Calculated properties

Calculations on tetragonal Zr6Ti4CuAg (space group No. 139) with r²SCAN (remark: without LO-TO splitting) yield an ω_max(Γ) of 227 cm-1.
Calculations on tetragonal KCoO2 (space group No. 129) with HSE06 (remark: not the ground state; without LO-TO splitting) yield an ω_max(Γ) of 811 cm-1.
Calculations on hexagonal Pd2Si3 (space group No. 194) with PBEsol (remark: without LO-TO splitting) yield an ω_max(Γ) of 331 cm-1.
Calculations on CsCaTlF4 (space group I4mm) with PBEsol (remark: without LO-TO splitting) yield an ω_max(Γ) of 405 cm-1.
Calculations on triclinic LiAgGa2Se3Te (space group No. 1) (on the lattice of LiAgAl2Se3Te) with PBEsol (remark: without LO-TO splitting) yield an ω_max(Γ) of 346 cm-1.
With HSE06+D3(BJ), we obtain for As2Se3 (space group C2/m) (-0.5% uniaxial strain along [010]) (remark: without LO-TO splitting) an ω_max(Γ) of 264 cm-1.
With AM05, we obtain for chalcopyrite AgTlSe2 (space group I-42d) (remark: without LO-TO splitting) an ω_max(Γ) of 176 cm-1.
With r2SCAN+D3(BJ)-ATM, we obtain for monoclinic ordered Mg0.25Zn0.75S (space group No. 6) (remark: without LO-TO splitting) an ω_max(Γ) of 377 cm-1.
With MACE-MPA-0+D3(BJ) (machine-learned potential), we obtain for ilmenite-type MgGeO3 (space group No. 148) (+1.5% biaxial strain in the (10-10) plane) (remark: without LO-TO splitting) an ω_max(Γ) of 665 cm-1. Experiment gives unstrained MgGeO3 (R-3) a highest zone-centre phonon of 719 cm⁻¹ (powder, 293 K, Raman spectroscopy).
With PBEsol, we obtain for Ba2CaO3 (space group Immm) (remark: without LO-TO splitting) an ω_max(Γ) of 354 cm-1.
Calculations on cubic Ba2SnMnO6 (space group No. 225) with r²SCAN (remark: not the ground state; without LO-TO splitting) yield an ω_max(Γ) of 726 cm-1.
Calculations on triclinic GaPSSe3 (space group No. 1) with PET-OMAD-S (machine-learned potential) (remark: without LO-TO splitting) yield an ω_max(Γ) of 499 cm-1.
With MACE-MPA-0 (machine-learned potential), we obtain for Si-III (-1.5% uniaxial strain along [001]) (remark: without LO-TO splitting) an ω_max(Γ) of 314 cm-1. Experiment gives unstrained Si (Fd-3m) a highest zone-centre phonon of 520.9 cm⁻¹ (Raman).
With r²SCAN, we obtain for orthorhombic InAl3P3As (space group No. 25) (remark: without LO-TO splitting) an ω_max(Γ) of 449 cm-1.
Calculations on L10 FePt (space group P4/mmm) (+3% uniaxial strain along [100], other dimensions held) with PET-OMat-S (machine-learned potential) (remark: without LO-TO splitting) yield an ω_max(Γ) of 205 cm-1.
Calculations on MnAlSn (space group Pnma) with PBEsol (remark: without LO-TO splitting) yield an ω_max(Γ) of 375 cm-1.
Calculations on cubic Nb3Rh (space group No. 223) (+1% uniaxial strain along [110], other dimensions held) with HSE06 (remark: without LO-TO splitting) yield an ω_max(Γ) of 323 cm-1.
With PBEsol, we obtain for rhombohedral TaMo6 (space group No. 166) (-2% biaxial strain in the (0001) plane) (remark: without LO-TO splitting) an ω_max(Γ) of 245 cm-1.
With PBEsol, we obtain for rhombohedral Sc2CaSnO6 (space group No. 146) (remark: without LO-TO splitting) an ω_max(Γ) of 646 cm-1.
With PET-OMat-S (machine-learned potential), we obtain for trigonal Na2ZrAs2 (space group No. 164) (remark: without LO-TO splitting) an ω_max(Γ) of 210 cm-1.
Calculations on monoclinic TaMo5 (space group No. 10) (-1% uniaxial strain along [100]) with PBEsol (remark: doubtful: it relaxed to a cell whose proportions differ from the given one's by over 8%; without LO-TO splitting) yield an ω_max(Γ) of 271 cm-1.
With PBEsol, we obtain for cubic MgZrRu4 (space group No. 216) (on the lattice of MgZrFe4) (remark: without LO-TO splitting) an ω_max(Γ) of 464 cm-1.
With HSE12s, we obtain for cubic TiNiCuAl (space group No. 216) (remark: without LO-TO splitting) an ω_max(Γ) of 311 cm-1.
With PET-OMat-S (machine-learned potential), we obtain for CsCl-type CoSi (-0.75% biaxial strain in the (001) plane) (remark: without LO-TO splitting) an ω_max(Γ) of 271 cm-1. Experimentally, unstrained CoSi (P213) has a highest zone-centre phonon of 420 cm⁻¹ (single crystal, infrared reflectivity).